Computed values

When GeBi2Sb2Te7 (P3m1) is calculated with HSE06@PBE (remark: doubtful: the step to a band edge, which was taken from another method's bands, may not hold here), the calculated bandgap energy is 0.47 eV.
We ran PBEsol+D3(BJ) on lithium indium oxide (LiInO$_2$) (I4$_1$/amd, #141) (P = 10 GPa) and found that its calculated bandgap energy is 2.26 eV. In the lab, LiInO2 (I41/amd) shows an optical gap of 4.0 eV (from a Tauc plot, at an unstated temperature, by diffuse reflectance, on a powder).